Simulation summary

CoFe₃Ni₇Pd (Pmm2, orthorhombic), +1.5% (001) biaxial strain by EAM (force field) → average volume per atom 12 Å3/atom
Pb3ZrTi2O9 (P4/mmm) by SevenNet-l3i5 (machine-learned potential) → average volume per atom 13 Å3/atom
Si₄TiZr (F222, orthorhombic) by PET-OMat-S (machine-learned potential) → average volume per atom 16 Å3/atom
Ga2AlP2As (P3m1), at 2 GPa by PBEsol → average volume per atom 21 Å3/atom
CrLiS₂ (C2/m, monoclinic), uniaxially strained by +0.5% along [001] by PBEsol → average volume per atom 15 Å3/atom [measured: unstrained CrLiS2 (P-3m1): volume 15.57 Å³/atom (diffraction)]
AlAsBrCu (I2₁2₁2₁, orthorhombic), -0.8% (001) biaxial strain by PBE → average volume per atom 26 Å3/atom
spinel Sc₂Se₄Zn by PBE → average volume per atom 24 Å3/atom
GaIn₂N₃ (Imm2, orthorhombic) by LDA → average volume per atom 14 Å3/atom
AlAs₆Ga₅ (Cm, monoclinic), -0.5% (001) biaxial strain by GFN1-xTB (tight binding) → average volume per atom 23 Å3/atom
As₂BaCuRu (I4̄m2, tetragonal) by r2SCAN → average volume per atom 21 Å3/atom
Ta2W2C3N (Fmm2) by PBE → average volume per atom 11 Å3/atom
BaO₂STi (Pm, monoclinic), uniaxially strained by -0.8% along [010] by LDA → average volume per atom 17 Å3/atom
CuPt-ordered Ga2PAs (R3m) by GFN1-xTB (tight binding) → average volume per atom 23 Å3/atom
LiO₄W₂ (Fd3̄m, cubic), P = 3 GPa by PBEsol → average volume per atom 10 Å3/atom
HgSSeZn (R3m, rhombohedral), -1.5% (0001) biaxial strain by PET-OMat-S (machine-learned potential) → average volume per atom 25 Å3/atom
BaHfS₃ (barium hafnium sulfide) (P6₃/mmc, hexagonal) by PET-OMat-S (machine-learned potential) → average volume per atom 26 Å3/atom
WS₂ (tungsten disulfide) (P6₃/mmc, hexagonal), -1.5% (0001) biaxial strain by GFN1-xTB (tight binding) → average volume per atom 17 Å3/atom [measured: unstrained WS2 (P63/mmc): volume 17.68 Å³/atom (diffraction)]
AlLiO₆Sn₂ (Pmm2, orthorhombic) by rigid-ion Morse (force field) → average volume per atom 12 Å3/atom
Gd₂O₂Te (gadolinium oxytelluride) (I4/mmm, tetragonal) by MACE-MPA-0+D3(BJ) (machine-learned potential) → average volume per atom 19 Å3/atom [measured: volume 19.67 Å³/atom (diffraction)]
CuGa₂InO₄ (P6̄m2, hexagonal), -0.8% (101̄0) biaxial strain by PBEsol → average volume per atom 12 Å3/atom
cubic potassium hexabromotellurate by PBE → average volume per atom 37 Å3/atom [measured: volume 34.47 Å³/atom (diffraction)]
Co4GaGe3 (Pmc21) by PET-OMat-S (machine-learned potential) → average volume per atom 13 Å3/atom
Al₂InO₆Sc (R3, rhombohedral), -2% (101̄0) biaxial strain by SevenNet-0 (machine-learned potential) → average volume per atom 10 Å3/atom
AlHf₃NbSi₃ (Pm, monoclinic) by LDA → average volume per atom 16 Å3/atom
Zn₂SnO₄ (zinc orthostannate) (Pbam, orthorhombic), +0.5% (001) biaxial strain by PET-OMAD-S (machine-learned potential) → average volume per atom 12 Å3/atom
GeSi (R3̄m, rhombohedral) by LDA → average volume per atom 21 Å3/atom
2H-tungsten diselenide by rev-vdW-DF2 → average volume per atom 21 Å3/atom [measured: volume 20.26 Å³/atom (diffraction)]
Ge₃O₈Sn (P2/m, monoclinic) by SevenNet-0 (machine-learned potential) → average volume per atom 10 Å3/atom
BaO₈PbW₂ (I4̄, tetragonal) by PET-MAD-S 1.6 (machine-learned potential) → average volume per atom 16 Å3/atom
A-type yttrium oxide, P = 5 GPa by PBE → average volume per atom 13 Å3/atom [measured: Y2O3 (Ia-3) at ambient pressure: volume 14.81 Å³/atom (diffraction)]
Ba₄Cu₂O₃S₃ (Cm, monoclinic) by MACE-MPA-0 (machine-learned potential) → average volume per atom 23 Å3/atom
Ge₃Sn (P3m1, trigonal) by PBE+D3(BJ) → average volume per atom 26 Å3/atom